{"compound": "Ge", "space_group": "C2/m", "observed": "Ge (Fd-3m): volume = 22.63 Å³/atom (298 K, diffraction)", "method": "PET-OMat-S (machine-learned potential)", "cell volume per atom [Å³/atom]": 25.0}
{"compound": "NbB2", "space_group": "P63/mmc", "method": "PET-OMAD-S (machine-learned potential)", "cell volume per atom [Å³/atom]": 9.7}
{"compound": "tetragonal PbHgTe2", "space_group": "P4/mmm, No. 123", "method": "PET-OMat-S (machine-learned potential)", "cell volume per atom [Å³/atom]": 31.8}
{"compound": "hexagonal BaNi4O7", "space_group": "P6_3/m, No. 176", "method": "SevenNet-0 (machine-learned potential)", "cell volume per atom [Å³/atom]": 12.6}
{"compound": "triclinic Ge2Bi2Te5", "space_group": "P1, No. 1", "method": "DFT-PBEsol", "cell volume per atom [Å³/atom]": 31.3}
{"compound": "Cs2PoBr6", "space_group": "Fm-3m", "observed": "volume = 36.87 Å³/atom (diffraction)", "method": "DFT-PBEsol", "cell volume per atom [Å³/atom]": 36.6}
{"compound": "cubic Ba3SiO", "space_group": "Pm-3m, No. 221", "method": "MACE-MPA-0 (machine-learned potential)", "cell volume per atom [Å³/atom]": 31.1}
{"compound": "TaAs", "space_group": "I41md", "method": "hybrid DFT (HSE06)", "cell volume per atom [Å³/atom]": 17.2}
{"compound": "orthorhombic C3H20N4S10", "space_group": "Fmm2, No. 42", "method": "rVV10", "cell volume per atom [Å³/atom]": 13.7}
{"compound": "tetragonal TiMoRu2", "space_group": "P4/mmm, No. 123", "system": "(100) biaxial strain, ε = -1.6%", "method": "PET-MAD-S 1.6 (machine-learned potential)", "cell volume per atom [Å³/atom]": 14.3}
{"compound": "orthorhombic Pt3Rh3Al2", "space_group": "Pmmm, No. 47", "method": "DFT (r2SCAN)", "cell volume per atom [Å³/atom]": 14.2}
{"compound": "Mg3As2", "space_group": "C2/m", "observed": "Mg3As2 (Pn-3m): volume = 22.70 Å³/atom (diffraction)", "method": "SOGGA11", "cell volume per atom [Å³/atom]": 22.3}